First-principles data

PBEsol+U gives Li2VAlO4 (P2/m) a largest atomic spin magnetic moment of 1.814 μB.
r2SCAN gives Hg substituting for Al in GaAlN2 (C222) (under -1.5% of biaxial strain in the (110) plane ({100} on the underlying cubic axes), 1 in 8) a largest atomic spin magnetic moment of 0.087 μB.
PBE gives CaCo2P2 (100) (I4/mmm) (3.9 Å film) a largest atomic spin magnetic moment of 0.000 μB.
r2SCAN gives CsMnSb (P4/nmm) a largest atomic spin magnetic moment of 4.113 μB. As measured, it has an ordered moment of 4.31 μB (powder, for Mn, 10 K, neutron diffraction).
mBJ gives a neutral vacant Al site (4-fold site) in Al2NP (P3m1) (36-atom cell) a largest atomic spin magnetic moment of 0.122 μB.
HSEsol gives CrPtTe2 (P-3m1) a largest atomic spin magnetic moment of 3.741 μB.
PBEsol gives MnFe2Al (Immm) (under +0.75% of biaxial strain in the (100) plane ({110} on the underlying cubic axes)) a largest atomic spin magnetic moment of 2.105 μB.
PBEsol predicts that GdScO3 (001) (Pnma) (10.9 Å film) has a largest atomic spin magnetic moment of 6.796 μB.
r2SCAN predicts that LiMnVO4 (Cmcm) (remark: not the ground state) has a largest atomic spin magnetic moment of 4.078 μB.
r2SCAN predicts that a (100) slab of Ni2Ag3 (about 8 Å thick, with Au for the outermost Ag) has a largest atomic spin magnetic moment of 0.693 μB.
LDA gives NiSnO2Cl2 (Pmm2) a largest atomic spin magnetic moment of 1.469 μB.
PBE gives a neutral vacant P site in cubic AlP (54-atom cell) a largest atomic spin magnetic moment of 0.038 μB.
HSEsol gives the (11-20) surface of Cr2SbTe (P-6m2) (6.0 Å film) a largest atomic spin magnetic moment of 3.799 μB.
HSE06 gives a neutral vacant Sn site in stannite-type Cu2FeSnSe4 (32-atom cell) a largest atomic spin magnetic moment of 3.668 μB.
rev-vdW-DF2 gives a freestanding sheet of BiI3-type FeCl3 (1 layer) (remark: not the ground state) a largest atomic spin magnetic moment of 3.842 μB.
PBEsol predicts that a neutral Se-on-Mn antisite in MnSe (C2/m) (under +2% of biaxial strain in the (11-20) plane, 36-atom cell) has a largest atomic spin magnetic moment of 4.090 μB.
LDA (VWN)+U gives a sheet of scacchite (MnCl2) (R-3m) (1 layer) (remark: not the ground state) a largest atomic spin magnetic moment of 4.571 μB.
PBEsol gives the (110) surface of GdS (Fm-3m) (9.8 Å film) (remark: not the ground state) a largest atomic spin magnetic moment of 6.843 μB.
PBEsol predicts that Sc3Hf2ZrFeTe2 (Amm2) (remark: doubtful) has a largest atomic spin magnetic moment of 0.104 μB.
PBE gives a neutral Bi-on-Zr antisite in half-Heusler ZrCoBi (48-atom cell) a largest atomic spin magnetic moment of 0.223 μB.
PBE predicts that a neutral vacant C site (6-fold site) in rhombohedral Al4C3 (49-atom cell) has a largest atomic spin magnetic moment of 0.058 μB.
r2SCAN gives tetragonal Sr2NiWO6 a largest atomic spin magnetic moment of 1.687 μB. Measurements on Sr2NiWO6 (I4/m) find an ordered moment of 1.9 μB (tetragonal B-site ordered double perovskite, for Ni, 1.5 K, neutron powder diffraction).
LDA predicts that VSn4S10 (C2/m) has a largest atomic spin magnetic moment of 0.955 μB.
PBE gives a neutral O interstitial defect in Zr3PtS8 (R-3m) (24-atom cell) (remark: doubtful) a largest atomic spin magnetic moment of 1.265 μB.
PBE gives a freestanding sheet of CrAsS4 (remark: not the ground state) a largest atomic spin magnetic moment of 2.632 μB.
PBEsol gives a neutral vacant W site (site 3 of 3) in W3MoO12 (P4) (32-atom cell) a largest atomic spin magnetic moment of 0.215 μB.
HSE03 predicts that a freestanding sheet of monoclinic CrCl3 (1 layer) has a largest atomic spin magnetic moment of 3.001 μB.
PBEsol gives a neutral vacant Te site in Be4TeO7 (F-43m) (48-atom cell) a largest atomic spin magnetic moment of 0.693 μB.
r2SCAN gives VSn3O8 (Immm) a largest atomic spin magnetic moment of 1.012 μB.
PBE gives a neutral O self-interstitial in ilmenite-type MnSnO3 (40-atom cell) a largest atomic spin magnetic moment of 4.445 μB.
HSE06 gives the (0001) surface of GdCl3 (P63/m) (8.1 Å film) a largest atomic spin magnetic moment of 6.856 μB.
PBE predicts that Br incorporated on the Se sublattice in a sheet of VSe2 (7.14% Br) (remark: doubtful) has a largest atomic spin magnetic moment of 1.127 μB.